Simulation summary

Compound, Space group, Case, expt., Functional, Atomic volume [Å³/atom]
titanium nitride, P63/mmc, -, TiN (Fm-3m): volume = 9.51 Å³/atom (diffraction), DFT-LDA, 9.2
Na4SnO3, Cc, -2.4% biaxial strain in the (100) plane, -, DFT (PBEsol), 16.1
O6 Pb1 Sn1 Ti2, P4/mmm, -, -, DFT-LDA, 11.7
As1 In4 P2 Sb1, P-4m2, -, -, PBE+D3(BJ), 28.8